Computed values

HfPtSe₂Te₂, atomically thin sheet | HSE06@PBE (remark: doubtful) | ionisation energy: 4.97 eV
PtNi₃GeSi₃ in Pm, uniaxial strain ∥ [001]: -1.5% | DFT (PBE) | distance from germanium to the furthest atom in its first coordination sphere: 2.514 angstrom | mean lateral strain ε_lat: 0.494 %
molybdenum tungsten oxide MoWO₅ in Amm2 | optB88-vdW | theoretical band-gap energy: 0.00 eV
Al2B2N3Sb in Amm2 | DFT (PBE) | unit-cell parameter a: 2.928 angstrom | b lattice parameter: 7.746 angstrom | unit-cell edge length c: 10.25 angstrom | mass per unit volume: 3.418 g/cm^3 | nearest-neighbor distance averaged over all atoms: 1.670 angstrom | minimum distance from Sb to its nearest neighbors: 2.497 angstrom
ordered W₀.₅Mo₀.₅Se₂ in P6̄m2, (0001) biaxial strain, ε = +0.8% | PBE+D3(BJ) | theoretical minimum direct energy gap: 1.250 eV; vs lab value: unstrained W0.5Mo0.5Se2 (alloy, P63/mmc): smallest direct gap = 1.6 eV (80 K, reflectance)
hafnium vanadium aluminum carbide Hf₃V₃Al₆C₁₀ in P3̄m1, (0001) biaxial strain, ε = -2.25% | DFT (r2SCAN) | mean density of states in a window of roughly ±0.4 eV centred on EF: 0.217 states/eV per atom
titanium molybdenum platinum silicide Ti₂MoPtSi₄ in Pm, at 4 gigapascals | DFT (PBEsol) | V/N: 14.3 A^3/atom
Mo₅B₂Si in I4/mcm, (001) biaxial strain, ε = +1.2% | MACE-MPA-0 (machine-learned potential) | elastic strain energy: 5.524 meV atom⁻¹ | mean in-plane stress (negative in compression): 5.677 GPa
Y₂PCl₃ in P4/mmm, +1.5% equibiaxial strain in (100), other strain components zero | DFT (PBE) (remark: doubtful) | mean density of states in a window of roughly ±0.2 eV centred on EF: 0.255 states/eV per atom
Li2TaSbO6 in R-3 | MACE-MPA-0 (machine-learned potential) | polycrystalline shear modulus in the Voigt-Reuss-Hill approximation: 95.69 GPa | Hill Young's modulus EH: 232.7 GPa | elastic modulus C11: 255.3 GPa | elastic modulus C12: 56.59 GPa | elastic modulus C13: 89.43 GPa | elastic modulus C33: 247.2 GPa
chalcostibite CuSbS₂, (001) biaxial strain, ε = +1.6% | PBE+D3(BJ) | average electron effective mass: 0.42 m₀
Pd in Fm-3m, -3% biaxial strain in the (001) plane | PW91 | mean density of states in a window of roughly ±0.2 eV centred on EF: 2.093 states/eV per atom | mean Fermi velocity ⟨vF⟩: 2.884 10⁵ m/s | elastic strain energy: 12.14 meV atom⁻¹ | mean in-plane stress (negative in compression): -4.634 GPa
rocksalt SnTe, uniaxial strain ∥ [110]: +1.6% | vdW-DF-cx | V/N: 31.6 A^3/atom; vs lab value: unstrained SnTe (Fm-3m): volume = 31.11 Å³/atom (diffraction)
Li₂GeTeO₆ in R3, -1.5% equibiaxial strain in (112̄0), other strain components zero | DFT (PBE) | mean in-plane stress (negative in compression): -5.816 GPa
B2 YRh, at 4 gigapascals | DFT (r2SCAN) | theoretical band-gap energy: 0.00 eV
intermetallic Y₂PtPdBi₂ in R3m | SCAN (remark: doubtful: it includes the strain energy of another functional's geometry) | formation energy per atom: -1.24 eV per atom
potassium rubidium sulfide K₅RbS₆ in Amm2 | DFT (PBE) | hole eff. mass (directional harmonic avg.): 2.149 m₀
yttrium indium nitride YInN₂ in P4/mmm | DFT (PBE) | polycrystalline shear modulus in the Voigt-Reuss-Hill approximation: 99.18 GPa | Hill Young's modulus EH: 244.1 GPa | elastic modulus C11: 296.1 GPa | elastic modulus C12: 63.23 GPa | elastic modulus C13: 93.39 GPa | elastic modulus C33: 266.2 GPa
intermetallic NiPt in R3̄m | AM05 | mean density of states in a window of roughly ±0.2 eV centred on EF: 1.575 states/eV per atom | mean Fermi velocity ⟨vF⟩: 3.214 10⁵ m/s | spin polarization near EF: -61.86 % | maximum local spin moment: 0.728 μ_B; vs lab value: Ni0.5Pt0.5 (alloy, Fm-3m): ordered moment = 0.28 μB (for Ni, magnetic diffuse neutron scattering)
MoSTe in R3m, +1% uniaxial strain along [1-100] | r²SCAN+D3(BJ) | elastic strain energy: 1.042 meV atom⁻¹ | uniaxial tensile stress (negative in compression): 1.580 GPa
Ge₂SnN₄ in P2₁/m | PET-MAD-S 1.6 (machine-learned potential) | formation energy per atom: -0.02 eV per atom
MoReS4 in P-6m2, at 6 GPa | r²SCAN+rVV10 | mean density of states in a window of roughly ±0.2 eV centred on EF: 0.535 states/eV per atom
clinoenstatite-type MgGeO₃, under uniaxial strain of +3.6% in the [001] direction, other dimensions fixed | HSE06@PBE | theoretical band-gap energy: 4.28 eV; vs lab value: unstrained MgGeO3 (Pbca): optical gap = 5.68 eV (polycrystal, 295 K, diffuse reflectance)
yttrium scandium indium nitride Y₆ScInN₈ in C2/m, under uniaxial strain of +2.25% in the [001] direction, other dimensions fixed | PET-OMat-S (machine-learned potential) | elastic strain energy: 6.326 meV atom⁻¹ | uniaxial tensile stress (negative in compression): 6.308 GPa